Task: estimate the SevenNet-0 (machine-learned potential) result for intermetallic Co3Au (Pm-3m).
Answer: bulk modulus 206 GPa

Task: estimate the rVV10 result for ordered Al0.25Ga0.75 (Pm-3m) (remark: doubtful: it includes the strain energy of another functional's geometry).
Answer: energy of mixing from Al and Ga in the Fm-3m structure 54.03 meV/atom

Q: What does DFT-PBEsol give for ReMoO6 (rhenium molybdenum oxide) (P4mm)?
A: The lattice constant a is 5.329 Å, the lattice constant c is 3.806 Å, the density is 5.810 g/cm³, the mean distance to the nearest neighbour is 1.838 Å and the mean distance from Re to its 5 nearest neighbours is 1.862 Å.

Q: What does DFT-PBEsol give for the (11-20) facet of LiScTe2 (lithium scandium telluride) (R3m) (9.2 Å thick layer)?
A: The mean distance to the nearest neighbour is 2.756 Å, the distance between the film's outermost nuclei is 6.644 Å and the shortest distance between two atoms is 2.702 Å.

Task: estimate the DFT (r2SCAN) result for CuO (copper oxide) (P4_2/mmc).
Answer: density of states within about 0.2 eV of the Fermi level 0.548 states/eV per atom and mean Fermi velocity 2.994 10⁵ m/s

Task: estimate the DFT-PBE result for a neutral Cu vacancy (4-fold site) in covellite CuS (P63/mmc) (36-atom cell).
Answer: mean outward shift of the defect site's first shell of neighbours 0.042 Å and largest shift of a host atom 0.129 Å

Task: estimate the DFT-PBE result for the (010) facet of YScIn2N4 (yttrium scandium indium nitride) (Cm) (5.0 Å thick layer).
Answer: work function 4.03 eV

Q: What does WC+SOC give for a gallium substitutional on silicon in C54-TiSi2 (25% Ga-doped)?
A: The density of states within about 0.4 eV of the Fermi level is 0.519 states/eV per atom.

Task: estimate the r2SCAN+rVV10 result for a sheet of SnSb2Te4 (R-3m) (2 layers).
Answer: ionization potential 4.73 eV

Q: What does DFT (LDA) give for a two-dimensional (2D) nanosheet of ZrSSe (R3m) (2-layer slab)?
A: The cleavage energy is 0.27 J/m².

Q: What does DFT-PBEsol give for the (010) facet of HfSiO4 (Cmmm) (16.3 Å thick layer)?
A: The mean distance to the nearest neighbour is 1.848 Å, the distance between the film's outermost nuclei is 15.48 Å and the shortest distance between two atoms is 1.743 Å.

Task: estimate the optB88-vdW result for a sheet of beta-GaS (P63/mmc) (2 layers).
Answer: calculated smallest direct gap 2.203 eV
As measured, bulk GaS (P63/mmc) has a smallest direct gap of 2.92 eV (modulated reflectance at room temperature).

Task: estimate the BLYP result for the (11-20) facet of intermetallic MoRu (P-6m2) (6.9 Å thick layer) (remark: doubtful: it includes the strain energy of another functional's geometry).
Answer: surface energy 1.98 J/m²

Task: estimate the DFT-PBEsol result for a two-dimensional (2D) nanosheet of ordered AsSbSe0.5TeS1.5.
Answer: mean distance to the nearest neighbour 2.609 Å, height between the outermost atoms 7.328 Å, lattice constant a 3.861 Å, lattice constant b 6.684 Å, mean distance from Te to its 3 nearest neighbours 2.929 Å and mean distance from S to its 3 nearest neighbours 2.648 Å

Q: What does PBE+D3(BJ) give for a sheet of Ni2STe (R3m) (1 layer)?
A: The mean distance to the nearest neighbour is 2.314 Å, the height between the outermost atoms is 3.422 Å and the lattice constant a is 3.553 Å.

Task: estimate the DFT-PBEsol result for the (11-20) facet of intermetallic Y4AgHg2In (R-3m) (5.2 Å thick layer).
Answer: surface energy 1.07 J/m²

Q: What does DFT-PBEsol give for the (110) surface of B2 KCl (Pm-3m) (15.9 Å film)?
A: The surface energy is 0.21 J/m².
Measurements on KCl (Fm-3m) find a mean surface energy of 0.11 J/m² (298 K).

Task: estimate the DFT (r2SCAN) result for W substituting for V in RbVF3 (Pm-3m) (1 in 8).
Answer: calculated widest gap near the Fermi level 1.669 eV and calculated gap between filled and empty levels 0.000 eV

Q: What does DFT-PBEsol give for a zinc substitutional on indium (site 3 of 4) in ordered In0.8Ga0.2Sb (Cm) (1 out of 12)?
A: The lattice constant a is 7.833 Å, the lattice constant b is 4.524 Å, the lattice constant c is 18.71 Å, the mean distance from the doped site to its 4 nearest neighbours is 2.626 Å and the change in volume per atom is -1.780 %.

Task: estimate the HSE03 result for the (010) facet of AlGa2B3N6 (Cm) (4.3 Å thick layer).
Answer: calculated band gap 1.65 eV

Task: estimate the DFT-PBE result for ScAu3 (P63/mmc).
Answer: volume 18.5 Å³ per atom

Task: estimate the DFT (r2SCAN) result for the (110) facet of ordered Cd0.5Hg0.5Te (Pmc2_1) (4.0 Å thick layer).
Answer: surface energy 0.17 J/m²

Task: estimate the DFT-PBEsol result for Cs3Sr2PbCl9 (cesium strontium lead chloride) (P-3m1).
Answer: highest zone-centre vibration of the computed cell 271.3 cm⁻¹

Task: estimate the hybrid DFT (HSE06) result for the (110) surface of zinc-blende ZnSe (F-43m) (5.9 Å film).
Answer: ionization potential 6.22 eV
In the lab, it shows an ionisation energy of 6.82 eV ((110) face, photothreshold).